Simulation summary

SCAN gives lead(II) fluoride (space group Fm-3m, cubic) a V/N of 17 Å3/atom. Measurements on PbF2 (Fm-3m) find a volume of 17.46 Å³/atom (diffraction). PET-MAD-S 1.6 (machine-learned potential) predicts that ScAl5N6 (space group P3m1) has a V/N of 11 Å3/atom. PBE gives ordered Hf₀.₅Zr₀.₅Si (space group Cmmm, orthorhombic) a V/N of 18 Å3/atom. PBE predicts that Ge₆PbSi₅ (space group P3m1, trigonal) (under uniaxial strain of +1% in the [0001] direction) has a V/N of 24 Å3/atom. PET-OMAD-S (machine-learned potential) gives AgCl₂Cu (space group P3m1, trigonal) (at 4 gigapascals) a V/N of 19 Å3/atom. PBE predicts that Co₂In₉K (space group P6/mmm, hexagonal) (at 1 gigapascals) has a V/N of 24 Å3/atom. Experiment gives Co2In9K (P6/mmm) at ambient pressure a volume of 23.63 Å³/atom (293 K, diffraction). r²SCAN gives ordered Mg₀.₅Hg₀.₅S (space group R3m, rhombohedral) a V/N of 24 Å3/atom. r²SCAN gives AlSbTi₆ (space group P-6m2, hexagonal) (at 7.5 gigapascals) a V/N of 16 Å3/atom.